{"formula": "Ba3NiO4", "sg": "R-3c", "case": "Mn substituting for Ni, 1 in 4", "xc": "DD-r2SCANH", "calculated maximum bandgap in the neighbourhood of the Fermi energy [eV]": 3.190, "calculated gap between the highest occupied and lowest unoccupied levels [eV]": 3.190, "total spin magnetic moment of the cell [μ_B]": 11, "highest spin magnetic moment among all atomic sites [μ_B]": 3.942}
{"formula": "cubic Li2O", "sg": "Fm-3m", "case": "mercury on the lithium site (HgLi), 1 out of 32", "experiment": "undoped Li2O (Fm-3m): band gap = 8.0 eV (single crystal)", "xc": "HSE06", "calculated maximum bandgap in the neighbourhood of the Fermi energy [eV]": 2.720, "calculated gap between the highest occupied and lowest unoccupied levels [eV]": 1.341, "total spin magnetic moment of the cell [μ_B]": 1, "highest spin magnetic moment among all atomic sites [μ_B]": 0.159}
{"formula": "trigonal In8TeS2Se5", "sg": "P3m1", "xc": "HSE06+D3(BJ)", "calculated maximum bandgap in the neighbourhood of the Fermi energy [eV]": 0.965, "calculated gap between the highest occupied and lowest unoccupied levels [eV]": 0.965}
{"formula": "Ge7S3Se4", "sg": "Cm", "xc": "PBEsol", "calculated maximum bandgap in the neighbourhood of the Fermi energy [eV]": 0.220, "calculated gap between the highest occupied and lowest unoccupied levels [eV]": 0.220}
{"formula": "chalcopyrite MgGeP2", "case": "manganese on the magnesium site (MnMg), 1 out of 8", "experiment": "undoped MgGeP2 (sphalerite, F-43m): band gap = 2.0 eV", "xc": "HSE06", "calculated maximum bandgap in the neighbourhood of the Fermi energy [eV]": 1.876, "calculated gap between the highest occupied and lowest unoccupied levels [eV]": 1.876, "total spin magnetic moment of the cell [μ_B]": 5, "highest spin magnetic moment among all atomic sites [μ_B]": 4.376}
{"formula": "chalcopyrite AlCuS2", "case": "titanium on the aluminum site (TiAl), 1 out of 8", "experiment": "undoped AlCuS2 (chalcopyrite, I-42d): band gap = 3.49 eV", "xc": "r²SCAN", "calculated maximum bandgap in the neighbourhood of the Fermi energy [eV]": 0.569, "calculated gap between the highest occupied and lowest unoccupied levels [eV]": 0.515}
{"formula": "alpha-TcCl3", "case": "ruthenium on the technetium site (RuTc), 1 out of 6", "xc": "PBE0-1/3", "remark": "doubtful: the cells may be in different spin or electronic states, so their differences needn't come from the stated change", "calculated maximum bandgap in the neighbourhood of the Fermi energy [eV]": 2.937, "calculated gap between the highest occupied and lowest unoccupied levels [eV]": 2.937, "highest spin magnetic moment among all atomic sites [μ_B]": 1.502}
{"formula": "rhombohedral Al3Ga2PAs4", "sg": "R3m", "xc": "CAM-B3LYP", "calculated maximum bandgap in the neighbourhood of the Fermi energy [eV]": 4.657, "calculated gap between the highest occupied and lowest unoccupied levels [eV]": 4.657}
{"formula": "Ruddlesden–Popper Ti2Sr3O7", "sg": "I4/mmm", "experiment": "band gap = 3.2 eV (layered perovskite)", "xc": "GW (G0W0@HSE06)", "calculated maximum bandgap in the neighbourhood of the Fermi energy [eV]": 3.776, "calculated gap between the highest occupied and lowest unoccupied levels [eV]": 3.776}
{"formula": "rhombohedral Al2Ga4PAs5", "sg": "R3", "case": "nitrogen on the phosphorus site (NP), 1 out of 4", "xc": "DD-RSH-CAM", "calculated maximum bandgap in the neighbourhood of the Fermi energy [eV]": 1.313, "calculated gap between the highest occupied and lowest unoccupied levels [eV]": 1.313}
{"formula": "monoclinic Sn2Mg2PAs3", "sg": "C2", "xc": "DSH", "calculated maximum bandgap in the neighbourhood of the Fermi energy [eV]": 1.604, "calculated gap between the highest occupied and lowest unoccupied levels [eV]": 1.604}
{"formula": "orthorhombic Ga3InPSb3", "sg": "Amm2", "xc": "HSE06", "calculated maximum bandgap in the neighbourhood of the Fermi energy [eV]": 0.594, "calculated gap between the highest occupied and lowest unoccupied levels [eV]": 0.594}
{"formula": "orthorhombic Y2LiNaF8", "sg": "Cmcm", "case": "neutral lithium self-interstitial (Li_i), simulation box of 24 atoms", "xc": "TM", "calculated maximum bandgap in the neighbourhood of the Fermi energy [eV]": 5.845, "calculated gap between the highest occupied and lowest unoccupied levels [eV]": 0.227}
{"formula": "hexagonal perovskite NiBaO3", "case": "calcium on the nickel site (CaNi), 1 out of 6", "xc": "HSE06", "calculated maximum bandgap in the neighbourhood of the Fermi energy [eV]": 2.356, "calculated gap between the highest occupied and lowest unoccupied levels [eV]": 0.547, "total spin magnetic moment of the cell [μ_B]": 2, "highest spin magnetic moment among all atomic sites [μ_B]": 0.244}
{"formula": "Al3B2P4As", "sg": "Cm", "case": "In substituting for Al (next to 1 As and 3 P), 1 in 21", "xc": "B3LYP", "calculated maximum bandgap in the neighbourhood of the Fermi energy [eV]": 1.997, "calculated gap between the highest occupied and lowest unoccupied levels [eV]": 1.997}
{"formula": "trigonal Mo4S7Te", "sg": "P3m1", "case": "rhenium on the molybdenum site (ReMo) (site 4 of 4), 1 out of 12", "xc": "HSE06+D3(BJ)", "calculated maximum bandgap in the neighbourhood of the Fermi energy [eV]": 0.815, "calculated gap between the highest occupied and lowest unoccupied levels [eV]": 0.000}
{"formula": "high-pressure clinoenstatite (MgSiO3)", "case": "carbon on the oxygen site (CO) (4-fold site), 4.17% C-doped", "experiment": "undoped MgSiO3 (enstatite, Pbca): band gap = 8.8 eV (300 K, normal-incidence specular reflectance)", "xc": "r²SCAN", "calculated maximum bandgap in the neighbourhood of the Fermi energy [eV]": 2.519, "calculated gap between the highest occupied and lowest unoccupied levels [eV]": 2.519}
{"formula": "NiAs-type BaO", "sg": "P6_3/mmc", "case": "gadolinium on the barium site (GdBa), 1 out of 18", "experiment": "undoped BaO (Fm-3m): band gap = 4.2 eV (single crystal)", "xc": "PBEsol", "calculated maximum bandgap in the neighbourhood of the Fermi energy [eV]": 2.440, "calculated gap between the highest occupied and lowest unoccupied levels [eV]": 0.000}
{"formula": "SrLa2P2N6", "sg": "P-1", "case": "neutral P vacancy, 33-atom cell", "xc": "CAM-B3LYP", "calculated maximum bandgap in the neighbourhood of the Fermi energy [eV]": 5.011, "calculated gap between the highest occupied and lowest unoccupied levels [eV]": 5.011, "total spin magnetic moment of the cell [μ_B]": 1, "highest spin magnetic moment among all atomic sites [μ_B]": 0.209}
{"formula": "tetragonal Ga5PAs2Sb2", "sg": "I-4m2", "case": "neutral phosphorus on the arsenic site (PAs), simulation box of 30 atoms", "xc": "DD-RSH-CAM", "calculated maximum bandgap in the neighbourhood of the Fermi energy [eV]": 0.766, "calculated gap between the highest occupied and lowest unoccupied levels [eV]": 0.766}
{"formula": "orthorhombic BaP10", "sg": "Cmc2_1", "case": "antimony on the phosphorus site (SbP) (site 6 of 8), 1 out of 60", "xc": "r2SCAN+rVV10", "calculated maximum bandgap in the neighbourhood of the Fermi energy [eV]": 1.226, "calculated gap between the highest occupied and lowest unoccupied levels [eV]": 1.226}
{"formula": "BeCdSe2", "sg": "I-42d", "case": "neutral Be vacancy, 32-atom cell", "xc": "mTASK", "calculated maximum bandgap in the neighbourhood of the Fermi energy [eV]": 3.157, "calculated gap between the highest occupied and lowest unoccupied levels [eV]": 0.000}
{"formula": "monoclinic Ga8Te3Se5", "sg": "Pm", "xc": "HSE06+D3(BJ)", "calculated maximum bandgap in the neighbourhood of the Fermi energy [eV]": 1.368, "calculated gap between the highest occupied and lowest unoccupied levels [eV]": 1.368}
{"formula": "orthorhombic CdCu2SiS4", "sg": "Pmn2_1", "case": "germanium on the sulfur site (GeS) (site 3 of 3), 6.25% Ge-doped", "experiment": "undoped CdCu2SiS4 (Pmn21): band gap = 2.52 eV (powder, UV/Vis/NIR diffuse reflectance)", "xc": "HSE06", "calculated maximum bandgap in the neighbourhood of the Fermi energy [eV]": 1.020, "calculated gap between the highest occupied and lowest unoccupied levels [eV]": 1.020}
{"formula": "ilmenite-type ZnSiO3", "case": "platinum on the zinc site (PtZn), 7.14% Pt-doped", "xc": "RS-DDH", "calculated maximum bandgap in the neighbourhood of the Fermi energy [eV]": 4.409, "calculated gap between the highest occupied and lowest unoccupied levels [eV]": 4.409, "total spin magnetic moment of the cell [μ_B]": 2, "highest spin magnetic moment among all atomic sites [μ_B]": 1.331}
{"formula": "tetragonal Ag2KSbSe4", "sg": "I-42m", "case": "neutral selenium vacancy (VSe), simulation box of 32 atoms", "xc": "r²SCAN", "calculated maximum bandgap in the neighbourhood of the Fermi energy [eV]": 0.627, "calculated gap between the highest occupied and lowest unoccupied levels [eV]": 0.538}
{"formula": "trigonal GaB2P2Sb", "sg": "P3m1", "case": "silicon on the phosphorus site (SiP) (next to 3 B and 1 Ga), 1 out of 8", "xc": "LDA", "calculated maximum bandgap in the neighbourhood of the Fermi energy [eV]": 0.246, "calculated gap between the highest occupied and lowest unoccupied levels [eV]": 0.000}
{"formula": "LiCd2GaS4", "sg": "I-42m", "xc": "r2SCANh", "calculated maximum bandgap in the neighbourhood of the Fermi energy [eV]": 3.110, "calculated gap between the highest occupied and lowest unoccupied levels [eV]": 3.110}
{"formula": "alpha-Zn3P2", "case": "selenium on the zinc site (SeZn) (site 3 of 3), 1 out of 24", "experiment": "undoped Zn3P2 (P42/nmc): band gap = 1.5 eV (300 K, direct)", "xc": "PBEsol0", "calculated maximum bandgap in the neighbourhood of the Fermi energy [eV]": 1.784, "calculated gap between the highest occupied and lowest unoccupied levels [eV]": 1.784}
{"formula": "Cu2HgSiS4", "sg": "Pmn21", "case": "V substituting for Si, 1 in 4", "xc": "HSE06", "calculated maximum bandgap in the neighbourhood of the Fermi energy [eV]": 1.343, "calculated gap between the highest occupied and lowest unoccupied levels [eV]": 1.343, "total spin magnetic moment of the cell [μ_B]": 1, "highest spin magnetic moment among all atomic sites [μ_B]": 1.069}
{"formula": "rhombohedral In4TlI5", "sg": "R-3m", "xc": "PBEsol", "calculated maximum bandgap in the neighbourhood of the Fermi energy [eV]": 0.968, "calculated gap between the highest occupied and lowest unoccupied levels [eV]": 0.968}
{"formula": "monoclinic SnHfS2Se2", "sg": "C2", "case": "neutral sulfur on the tin site (SSn), simulation box of 24 atoms", "xc": "r²SCAN", "calculated maximum bandgap in the neighbourhood of the Fermi energy [eV]": 0.213, "calculated gap between the highest occupied and lowest unoccupied levels [eV]": 0.213}